Within PBEsol, NiRu3Al3 (Cm) is found to have a density of states within about 0.2 eV of the Fermi level of 0.695 states/eV per atom.
Within SevenNet-0 (machine-learned potential), PdNi₃Ge₄ (Pm) (remark: without LO-TO splitting) is found to have a highest zone-center phonon frequency of 253 cm-1.
TaSi (I4₁md) was studied in WC, where its density of states within about 0.2 eV of the Fermi level equals 0.831 states/eV per atom and its mean Fermi velocity equals 2.449 10⁵ m/s.
Co (Fm3̄m) was studied in PBEsol, where its bulk modulus equals 242 GPa. Measurements on it find a bulk modulus of 182 GPa (300 K).
bcc Fe (Im-3m) was studied in PBE, where its bulk modulus equals 188 GPa. Experimentally, it has a bulk modulus of 170 GPa (isothermal).
CaZn₃O₄ (P3m1) was studied in MACE-MPA-0 (machine-learned potential), where its volume equals 13.8 Å³/atom.
Within Tersoff (force field), ordered Ge₀.₃₇₅Si₀.₆₂₅ (P3m1) (-1% biaxial strain in the (0001) plane) is found to have a lowest optical phonon at the zone centre (negative if imaginary) of 81.89 cm⁻¹.
TiNbSi₄ (Amm2) was studied in r²SCAN, where its density of states within about 0.2 eV of the Fermi level equals 0.384 states/eV per atom.
Within PBE, Ta5O12 (C2) is found to have a density of 6.291 g/cm³, a mean distance to the nearest neighbour of 1.882 Å, a lattice constant a of 11.67 Å, a lattice constant b of 7.826 Å, a lattice constant c of 6.658 Å and a β of the conventional cell of 107.8 °.
In2GeSiO7 (Cm) (-1.6% biaxial strain in the (100) plane) was studied in PBEsol, where its lattice constant a equals 6.695 Å, its lattice constant b equals 8.630 Å, its lattice constant c equals 4.771 Å, its density equals 5.438 g/cm³, its mean distance to the nearest neighbour equals 1.757 Å and its shortest distance from Ge to its first shell of neighbours equals 1.739 Å.
Within HSE06, HfNiGe (F4̄3m) (+1% biaxial strain in the (001) plane) is found to have a theoretical smallest direct gap of 1.606 eV.
Ba2AgO6I (Fm-3m) (at 3 GPa) was studied in MACE-MPA-0 (machine-learned potential), where its volume equals 15.3 Å³/atom.
Ge3Si3N8 (Imm2) (+2.25% biaxial strain in the (100) plane) was studied in GLLB-SC, where its theoretical smallest direct gap equals 3.923 eV.
ScB₃N₄ (Pmm2) (on the lattice of AlB3N4) was studied in PBE+D3(BJ), where its density of states within about 0.2 eV of the Fermi level equals 0.169 states/eV per atom.
Within HSE06@PBE, SiC (Cm) is found to have a theoretical smallest direct gap of 1.729 eV. In the lab, SiC (3C, F-43m) shows a smallest direct gap of 6.0 eV (298 K).
rhombohedral Bi (R3̄m) (-0.5% biaxial strain in the (0001) plane) was studied in r²SCAN (remark: without LO-TO splitting), where its highest zone-center phonon frequency equals 116 cm-1. Experimentally, unstrained Bi (rhombohedral, R-3m) has a highest zone-centre phonon of 90 cm⁻¹ (single crystal, 300 K, Raman scattering).